Computed values

At the r²SCAN+rVV10 level, K2S6Tc3 in C2/c, #15 shows an average volume per atom of 21.3 Å³ per atom.

Measurements on CsPrZnTe3 (Cmcm) find a volume of 37.15 Å³/atom (153 K, diffraction). At the DFT (r2SCAN) level, CsPrZnTe3 in Cmcm shows an average volume per atom of 39.0 Å³ per atom.

At the hybrid DFT (HSE06) level, MgMnO3 ilmenite shows an average volume per atom of 9.6 Å³ per atom.

According to r²SCAN+rVV10, BiCoS in P213 has an average volume per atom of 17.4 Å³ per atom.

Measurements on Cu5Li2O14Si4 (P-1) find a volume of 10.82 Å³/atom (diffraction). At the r²SCAN+U level, Cu5Li2O14Si4 in P-1, #2 shows an average volume per atom of 10.8 Å³ per atom.

At the r²SCAN+rVV10 level, FeSn16(BF4)7F28 in Cm shows an average volume per atom of 15.3 Å³ per atom.

According to DFT (r2SCAN), As3Hf3Nb2 in P63/mcm, #193 has an average volume per atom of 17.9 Å³ per atom.

At the r²SCAN+rVV10 level, GdThTe6 in Amm2 shows an average volume per atom of 31.0 Å³ per atom.